Task: estimate the SCAN result for Tl2BiP2S7 (C2/c).
Answer: volume 26.2 Å³/atom
As measured, it has a volume of 25.30 Å³/atom (175 K, diffraction).